Calculated properties

1T-SnSe2 (space group P-3m1) by HSE06+D3(BJ) → calculated bandgap 1.31 eV [experiment: band gap = 1.2 eV (300 K, optical absorption)]
ZnB₂C₈N₈ (zinc tetracyanoborate), neutral carbon antisite on the nitrogen site (site 2 of 2) in a sheet, 19-atom cell by GAM → calculated maximum gap around the Fermi energy 4.114 eV, calculated HOMO-LUMO gap 0.718 eV
trigonal In₂AlNAs₂ (11-20) surface (space group P3m1), 5.9 Å film by r2SCAN meta-GGA → valence band maximum below the vacuum level 5.12 eV
tetragonal TiNb₂Ga₄ (space group I4/mmm) by DFT (PBEsol) → frequency of the lowest Γ-point optical mode (negative values denote imaginary frequencies) 67.51 1/cm
orthorhombic Ti₁₃Nb₃ (space group Amm2), molybdenum-for-titanium substitution (site 1 of 7), 1 in 26 by DFT (PBEsol) → substitution energy -0.28 eV
orthorhombic LaCu₂Au (space group Cmcm) by DFT (PBEsol) → calculated bandgap 0.00 eV
tetragonal CdZn₃O₄ (100) surface (space group I-42m), 7.0 Å film by HSE06 hybrid DFT → calculated bandgap 1.51 eV [experiment: CdZn3O4 (alloy, P63mc): band gap = 2.46 eV (film, near-band-edge luminescence)]
YZr2N3 (space group I4/mmm) by DFT (PBEsol) → electronic DOS in a window of about ±0.4 eV centered on the Fermi energy 0.263 states/eV per atom